{"formula": "SrCuSF", "sg": "No. 129", "xc": "DFT-r2SCAN", "calculated smallest valence-to-conduction band gap at the same k-point [eV]": 2.042, "measured": "band gap 3.1 eV"}
{"formula": "Pt₃TiTeSe₇", "sg": "No. 8", "case": "freestanding sheet, 2 ML", "xc": "HSEsol", "calculated smallest valence-to-conduction band gap at the same k-point [eV]": 1.101}